At the r2SCAN+D3(BJ) level, Be₂SeS (P4̄m2, #115) shows an energy of mixing from BeSe and BeS in the F-43m structure of 15.16 meV/atom. According to PBEsol, zinc-blende boron nitride (+1.2% [001] uniaxial strain) has a density of 3.485 g/cm³, a mean distance to the nearest neighbour of 1.566 Å, a shortest distance from B to its first shell of neighbours of 1.566 Å, a longest distance from B to its first shell of neighbours of 1.566 Å and a mean transverse strain of -0.215 %. Experimentally, unstrained BN (cubic, F-43m) has a density of 3.48 g/cm³ (theoretical full density). According to LAK, SnSi3 (P-4m2) (remark: doubtful: it includes the strain energy of another functional's geometry) has an energy of mixing from Sn and Si in the Fd-3m structure of 159.1 meV/atom. According to r2SCAN, D022 TaAl3 (I4/mmm) has a volume of 15.6 Å³ per atom. Measurements on it find a volume of 15.75 Å³/atom (293 K, diffraction).